Simulation summary

## orthorhombic CaCu3Si3Y2 (space group Amm2, No. 38)
DFT-r2SCAN results
enthalpy of formation: -0.58 eV/atom

## Si-terminated (111) surface of +3%-strained 3C-SiC with Br, CN and I each occupying one third of the sites
DFT-PBEsol results
remark: counted from the hydrogen-terminated face
induced surface stress: -6.00 N/m

## tetragonal Co2Ge2Mg (space group I4/mmm, No. 139)
DFT-r2SCAN results
calculated band gap: 0.00 eV

## fluorite O2Th
DFT-r2SCAN results
mass per unit volume: 9.98 g/cm³
energy relative to competing phases: -367 meV/atom
cohesion energy: 8.07 eV/atom
measured: density = 10 g/cm³ (face-centred cubic), cohesive energy = 8.022 eV per atom (heats of formation)

## tetragonal CsLiMoO4 (space group I-4, No. 82)
DFT-r2SCAN results
V/N: 20.5 Å³/atom

## AcAgTe2 (space group P-421m)
r²SCAN+rVV10 results
mass per unit volume: 6.78 g/cm³
energy relative to competing phases: 126 meV/atom
cohesion energy: 4.12 eV/atom

## monoclinic K2Se6Zr3 (space group C2/m, No. 12)
DFT-PBE results
enthalpy of formation: -1.41 eV/atom

## orthorhombic B2LaRu2 (space group Fddd, No. 70)
DFT-PBE results
total magnetic moment per atom: 0.00 μB per atom

## Mg2Zn5Ge4TeO18 (space group P3)
DFT-r2SCAN results
enthalpy of formation: -1.84 eV/atom

## orthorhombic Cl3K (space group Pbcn, No. 60)
r²SCAN+rVV10 results
mass per unit volume: 2.12 g/cm³
cohesion energy: 2.48 eV/atom

## AlN: AlN with 5 N added, in charge state +2, structure 3a97b6
Our DFT code (PBEsol) results
ΔE vs. initial structure: -1.03 eV

## GaSe, doped with 10^17.3 cm⁻³ Cd and 10^19.5 cm⁻³ Te, grown at 750 °C with anion share 1
HSE06 defect and phase energies in mass-action equilibrium results
dopant chemical potential relative to saturation: 0.210 eV

## TiRe4OsN2 (space group P-3m1)
DFT-r2SCAN results
total magnetic moment per atom: 0.00 μB per atom

## CuAlS2 + 10% CuGaS2 (dopants: Zn 10^20.5/cm³ and Ag 10^20.5/cm³, growth conditions: 950 °C, anion share 1, Cu share 1)
VASP (PBEsol with hybrid band edges) results
log₁₀(solubility/cm⁻³): 21.10
dopant chemical potential relative to saturation: -0.152 eV

## monoclinic CdLa2Se4 (space group P2/c, No. 13)
r²SCAN+rVV10 results
total magnetic moment per atom: 0.00 μB per atom

## trigonal Ba2CuS (space group P-3m1, No. 164)
DFT-PBE results
V/N: 34.9 Å³/atom

## A15 Mo3Si(310) surface
DFT-r2SCAN results
E_surf: 2.95 J/m²

## trigonal Ge3NbTi4 (space group P-31m, No. 162), point defect He_i
DFT-r2SCAN results
binding energy of an extra helium atom to the host lattice: -2.01 eV
relaxation volume Ω_rel of an interstitial helium atom: 4.4 Å^3
change in the cell's net magnetic moment due to a single helium interstitial: 0.00 μ_B

## InAlS3 (space group Pnnm)
r²SCAN+rVV10 results
V/N: 22.3 Å³/atom

## monoclinic Cl3GeRb (space group P2_1/m, No. 11)
DFT-HSE06 results
calculated band gap: 4.62 eV
measured: optical gap = 3.9 eV (powder, UV-visible absorption edge)

## monoclinic CdCl4O2Tl2 (space group C2/m, No. 12)
DFT-HSE06 results
calculated direct gap Eg^dir: 2.86 eV

## orthorhombic H2NaO4V (space group Fdd2, No. 43), gap: HSE06, wavelength: 589, thickness: 500
r²SCAN with independent particles and HSE06's gap, at 589 nm results
real part of the refractive index at 589 nm (provided the direct gap exceeds the photon energy): 1.82
birefringence at 589 nm (if below the direct band gap): 0.137

## 4H-SiC crystal grown at 1700 °C (anion share 1) with Al incorporated at 10^18.4 cm⁻³
HSE06 defect energies in mass action results
log10 of the p-type carrier density in 1/cm³: 17.34
decimal logarithm of the compensation charge density in cm⁻³: 12.83
dopant chemical potential relative to saturation: -0.918 eV

## tetragonal Pt2Zn (space group I4/mmm, No. 139)
DFT-PBE results
mass per unit volume: 16.89 g/cm³
energy relative to competing phases: 18 meV/atom
cohesion energy: 4.44 eV/atom
electronic density of states at the Fermi level N(EF): 0.41 per eV per atom